Q: What does DFT (r2SCAN) give for MgO: MgO with 4 H added and 1 Mg removed, in charge state +2, structure 306d22?
A: The energy relative to the starting structure is -1.30 eV.

Q: What does DFT-PBE give for the barium silver arsenide BaAgAs [P6$_3$/mmc, No. 194]?
A: The average volume per atom is 28.3 Å^3/atom.
Experiment gives it a volume of 27.32 Å³/atom (diffraction).